DFT results

At the B3LYP+SOC level, HgMg₃Se₃Te (P3m1) (+1.2% equibiaxial strain in (11-20)) shows a calculated Eg^dir of 1.117 eV, a strain energy per atom of 1.808 meV/atom and a mean in-plane normal stress in the tension-positive convention of 0.823 GPa. At the PBEsol level, Na₂LiPb (F-43m) (remark: doubtful) shows a volume per atom of 24.8 A^3/atom. According to LDA, Sr₂ZnSi (Amm2) has a volume per atom of 27.6 A^3/atom. At the PBEsol level, AsCrF₆ (R-3) (remark: doubtful) shows an average electron effective mass of 0.97 m₀. At the r2SCAN level, In₂GaTe₃ (P-3m1) shows a ΔEf of -0.33 eV per atom. At the MACE-MPA-0 (machine-learned potential) level, Mg₃Pd₂In (P4/mmm) shows a G_Hill of 24.18 GPa, a Young's modulus E in the Hill approximation of 63.76 GPa, a C11 of 89.72 GPa, a C12 of 45.11 GPa, a C13 of 51.45 GPa and a C33 of 61.23 GPa. According to HSE06, InSnSb (P3m1) (on the lattice of AuSnSb) has a lowest ω_opt(Γ) (< 0 if imaginary) of 109.7 cm⁻¹. According to PBE0, YCrF₆ (R-3) (-1.5% equibiaxial strain in (0001)) has a lowest ω_opt(Γ) (< 0 if imaginary) of 41.73 cm⁻¹. According to RPA@PBEsol, CoV (Pm-3m) (remark: doubtful: it includes the strain energy of another functional's geometry) has a ΔEf of -0.10 eV per atom. At the MACE-MPA-0 (machine-learned potential) level, Sr₂Ag₆AlGa₃ (P-6m2) shows a transverse elastic wave velocity in the polycrystal of 1.823 km s⁻¹ and a Debye characteristic temperature from elastic data of 217.9 K. According to LDA, Ta2W3Ru2 (R-3m) has a mean density of states in a window of roughly ±0.2 eV centred on EF of 0.828 states/eV per atom. According to LDA, Pb₂Ge₃ (R-3m) (constrained to the Sn₂Ge₃ lattice) has a calculated band-gap energy of 0.00 eV. According to WC, ZnCd3S4 (P-43m) (remark: doubtful: it includes the strain energy of another functional's geometry) has a mixing energy relative to ZnS and CdS in the F-43m structure of 9.732 meV/atom. At the HISS level, Ga2Al2TeS3Se2 (P1) shows a volume per atom of 24.8 A^3/atom. At the PET-OMAD-S (machine-learned potential) level, Pb₃Si₅Ge₈ (R3m) shows a C44 of 18.35 GPa, a VRH Poisson's ratio of 0.320, a longitudinal wave velocity of the polycrystalline aggregate of 3.946 km s⁻¹, a transverse elastic wave velocity in the polycrystal of 2.030 km s⁻¹ and a Debye characteristic temperature from elastic data of 232.3 K. At the r²SCAN+D3(BJ) level, ZrTeHI (R3m) shows a ΔEf of -1.06 eV per atom. According to LDA, Cs₄IF₃ (Pm-3m) has a calculated band-gap energy of 3.71 eV. At the AM05 level, PtAu2In (I-4m2) shows a ΔEf of -0.20 eV per atom. At the PET-OMAD-S (machine-learned potential) level, NbRuAs (F-43m) shows a G_Hill of 67.49 GPa, a Young's modulus E in the Hill approximation of 179.5 GPa, a C11 of 248.4 GPa, a C12 of 139.1 GPa, a C44 of 77.70 GPa and a VRH Poisson's ratio of 0.330. At the PBEsol level, wurtzite SiGe (+2.4% [11-20]/[0001] shear strain) (remark: without LO-TO splitting) shows a highest Γ-point phonon frequency of 404 cm⁻¹. In experiments on Si0.5Ge0.5 (diamond-type random alloy, Fd-3m), the highest zone-centre phonon is 490 cm⁻¹ (film, 300 K, Raman scattering). At the r²SCAN+D3(BJ)-ATM level, SrSnWO₆ (P312) shows a static relative permittivity of 15.1. At the BLYP level, PbZn3Te4 (P-43m) shows a calculated band-gap energy of 0.00 eV. At the r2SCAN level, W3V (P4/mmm) (remark: doubtful) shows a mean density of states in a window of roughly ±0.2 eV centred on EF of 0.361 states/eV per atom. At the PBEsol level, AgCuAl₆ (P4/mmm) shows a mean density of states in a window of roughly ±0.2 eV centred on EF of 0.358 states/eV per atom. According to rigid-ion Morse (force field), strontium scandate (Ama2) (-0.5% equibiaxial strain in (010)) has a volume per atom of 18.2 A^3/atom. According to PBEsol, ScLu₂AlO₆ (C2/m) has an average electron effective mass of 0.54 m₀. At the PBEsol level, aluminum thiophosphate (I-4) (biaxially strained by -3% in the (001) plane, cell otherwise fixed) shows a strain energy per atom of 6.431 meV/atom and a mean in-plane normal stress in the tension-positive convention of -1.683 GPa. At the PET-OMAD-S (machine-learned potential) level, La₂CdSi₂ (Immm) (remark: without LO-TO splitting) shows a highest Γ-point phonon frequency of 356 cm⁻¹. According to LDA, RuGa2 (Fddd) (on the lattice of RuAl2) (remark: doubtful: the gap is so narrow that the bands may be crossed or inverted) has a calculated band-gap energy of 0.04 eV. In experiments on unstrained RuGa2 (Fddd), the optical gap is 0.85 eV (298 K). At the TM level, SrCu₃O₄ (Cmmm) (under uniaxial strain of -1.5% in the [010] direction) shows a mean density of states in a window of roughly ±0.2 eV centred on EF of 0.072 states/eV per atom, a DOS spin polarization near EF of 38.48 % and a largest on-site spin moment of 0.482 Bohr magnetons. According to PBEsol, TiNb₂Mn₃ (P4/mmm) (under uniaxial strain of -0.5% in the [100] direction) has a lowest ω_opt(Γ) (< 0 if imaginary) of 98.95 cm⁻¹. At the PBEsol on HSE06 bands with spin–orbit coupling level, 2H-WS2 (P63/mmc) (+1.5% biaxial strain in the (0001) plane) shows a direction-averaged μe at room temperature of 394.5 cm²/Vs, a 300 K electron mobility averaged within the strain plane of 591.6 cm²/Vs, a μn (300 K, normal to strain plane) of 0.269 cm²/Vs, an isotropically averaged hole mobility (T = 300 K) of 1196 cm²/Vs, an average hole mobility in the strained plane at room temperature of 1435 cm²/Vs and a hole mobility perpendicular to the strained plane at room temperature of 717.5 cm²/Vs.